Calculated properties

Within r2SCAN+rVV10, Zr15TaHg16 in I4/mmm is found to have a density of states N(E) averaged over approximately E_F ± 0.4 eV of 0.873 states/eV per atom.

The Cd_{Si} defect in ThSi2-type YSi2 in I4_1/amd, tetragonal (substituted fraction x = 1/20) was studied in HSE06 hybrid DFT, where its density of states N(E) averaged over approximately E_F ± 0.4 eV equals 0.340 states/eV per atom.

Within HSE06 hybrid DFT, the V_{Zn} (q = 0) defect in TlZnCl3 in C2/m, monoclinic (30-site supercell, all Δμ = 0 relative to the elemental phases) (remark: doubtful: it includes the strain energy of another functional's geometry) is found to have an energy of formation of 5.19 eV.

The (110) surface of Ca2Cr3O8 in C2/m (5.1 Å film) was studied in HSE06 hybrid DFT, where its spin polarisation near the Fermi level equals 100 %.

Within HSE06 hybrid DFT, the Bi_{Cd} defect in K2CaCdSb2 in P-4m2, tetragonal (substituted fraction x = 1/4) is found to have a calculated largest spacing between adjacent energy levels near the Fermi level of 0.351 eV and a calculated electronic gap between occupied and empty levels of 0.000 eV.

Within MACE-MPA-0+D3(BJ) (machine-learned potential), Bi5SbTe8S in Cm is found to have an incompressibility of 38 GPa.

HfNbO4 in P-42_1m, tetragonal was studied in r2SCAN meta-GGA, where its density of states N(E) averaged over approximately E_F ± 0.4 eV equals 0.568 states/eV per atom.

Experimentally, ScS (Fm-3m) has a formation enthalpy of -413 kJ/mol (powder, 298 K, mass-loss Knudsen effusion). Within DFT (PBEsol), ScS in P63/mmc is found to have an enthalpy of formation of -1.98 eV per atom.

Y substituting for W in δ-WN in P-6m2 (1 in 18) was studied in vdW-DF3-opt1 (remark: doubtful: the cells may differ in a second way, such as a distortion that only some of them made, so their differences needn't come from the stated change), where its density of states N(E) averaged over approximately E_F ± 0.4 eV equals 0.420 states/eV per atom.

Within rev-vdW-DF2, La2Rh3Ge in P63/mmc is found to have a calculated energy band gap of 0.00 eV.

Within r2SCAN meta-GGA, UMoB4 in Cmmm (remark: doubtful) is found to have a net magnetic moment μ of 0.29 Bohr magnetons per atom.

the TaNbWMo (110) surface in P4mm, tetragonal (thickness t = 11.3 Å) was studied in HSE06 hybrid DFT (remark: doubtful: it includes the strain energy of another functional's geometry), where its specific surface energy equals 3.02 J/m^2.